Computed values

When rhombohedral C2SiTa (R-3m) is calculated with DFT (PBEsol), the atomic volume is 9.7 Å^3/atom. We ran r2SCAN meta-GGA on tetragonal ordered AlAs0.5Sb0.5 (P-4m2) (P = 1 GPa) and found that its atomic volume is 25.6 Å^3/atom. We ran DFT (PBEsol) on fluorite-type SrCl2 (Fm-3m) (+3% biaxial strain in the (001) plane) and found that its atomic volume is 28.6 Å^3/atom. Measurements on unstrained SrCl2 (Fm-3m) find a volume of 28.30 Å³/atom (diffraction). When rhombohedral F6PdZn (R-3) is calculated with DFT-LDA, the atomic volume is 11.3 Å^3/atom. Experimentally, it has a volume of 12.10 Å³/atom (diffraction). We ran r2SCAN meta-GGA on hexagonal CTaTiW (P-6m2) and found that its atomic volume is 14.1 Å^3/atom. When cesium silver antimony chloride double perovskite (Fm-3m) is calculated with DFT-LDA, the atomic volume is 28.0 Å^3/atom. Measurements on it find a volume of 30.32 Å³/atom (213 K, diffraction). We ran GFN1-xTB (tight binding) on CuAu-I Al0.5Ga0.5As and found that its atomic volume is 22.8 Å^3/atom. When B2 IrAl (Pm-3m) (at 10 GPa) is calculated with DFT (PBE), the atomic volume is 13.2 Å^3/atom. We ran DFT (PBEsol) on cubic lanthanum trihydride and found that its atomic volume is 10.4 Å^3/atom. We ran SevenNet-0 (machine-learned potential) on L12 TiPd3 (Pm-3m) and found that its atomic volume is 15.2 Å^3/atom. Experiment gives it a volume of 13.94 Å³/atom (diffraction). When trigonal AlBPSb (P3m1) (uniaxial strain ε = +0.8% along [0001]) is calculated with DFT (PBEsol), the atomic volume is 19.4 Å^3/atom. We ran DFT (PBE) on cubic B3InN4 (P-43m) (+1.5% (001) biaxial strain) and found that its atomic volume is 8.3 Å^3/atom. When GaAlSb2 (P-4m2) (+2.4% biaxial strain in the (001) plane) is calculated with r2SCAN meta-GGA, the atomic volume is 30.0 Å^3/atom. We ran AM05 on zinc selenide and found that its atomic volume is 23.1 Å^3/atom. Measurements on ZnSe (F-43m) find a volume of 22.76 Å³/atom (diffraction). We ran TPSS on cubic Ga6Y (Pm-3m) and found that its atomic volume is 28.9 Å^3/atom. In experiments on Ga6Y (P4/nbm), the volume is 19.07 Å³/atom (diffraction). When cubic ordered K0.75Li0.25 (Fm-3m) is calculated with DFT (PBEsol) (remark: doubtful), the atomic volume is 55.8 Å^3/atom. When half-Heusler lithium zinc nitride is calculated with PET-MAD-S 1.6 (machine-learned potential), the atomic volume is 9.6 Å^3/atom. When it is measured, the volume is 9.67 Å³/atom (diffraction). When ThCr2Si2-type Co2ScSi2 is calculated with rev-vdW-DF2, the atomic volume is 13.5 Å^3/atom. When tetragonal Al2GaP3 (I-4m2) is calculated with DFT (PBE), the atomic volume is 20.9 Å^3/atom. We ran PBE+D4 on trigonal CaCd2P2 (P-3m1) (+2.4% (0001) biaxial strain) and found that its atomic volume is 22.9 Å^3/atom. Experiment gives unstrained CaCd2P2 (P-3m1) a volume of 22.28 Å³/atom (diffraction). When tetragonal Ge2HfNb (P4/mmm) is calculated with r2SCAN meta-GGA, the atomic volume is 18.9 Å^3/atom. We ran optB88-vdW on zinc blende ZnS (+1.5% (001) biaxial strain) and found that its atomic volume is 20.3 Å^3/atom. Measurements on unstrained ZnS (F-43m) find a volume of 19.78 Å³/atom (diffraction). We ran r2SCAN meta-GGA on tetragonal Al3As2InN2 (P-4m2) and found that its atomic volume is 16.4 Å^3/atom. We ran PET-OMat-S (machine-learned potential) on tetragonal LaRhSi3 (I4mm) and found that its atomic volume is 18.1 Å^3/atom. We ran Stillinger-Weber (force field) on CdZnSSe (R3m) and found that its atomic volume is 23.6 Å^3/atom. When chalcopyrite copper aluminum ditelluride is calculated with PET-OMAD-S (machine-learned potential), the atomic volume is 27.0 Å^3/atom. When orthorhombic Al8OsRu3 (Immm) is calculated with DFT (PBEsol), the atomic volume is 13.7 Å^3/atom. When rock salt zinc oxide (Fm-3m) is calculated with DFT-LDA, the atomic volume is 9.2 Å^3/atom. When ZnO (P63mc) is measured, the volume is 11.90 Å³/atom (298 K, diffraction). We ran GFN1-xTB (tight binding) on trigonal ordered Ge0.25Si0.75 (P3m1) and found that its atomic volume is 22.6 Å^3/atom. We ran DFT-LDA on tetragonal zinc indium selenide (I-4) and found that its atomic volume is 25.4 Å^3/atom. In the lab, it shows a volume of 26.60 Å³/atom (diffraction). We ran PBE+rVV10L on tetragonal GeTiW (I4mm) and found that its atomic volume is 15.6 Å^3/atom. We ran DFT (PBEsol) on tetragonal B2NP (I-42d) (+1.5% (110) biaxial strain) and found that its atomic volume is 8.7 Å^3/atom.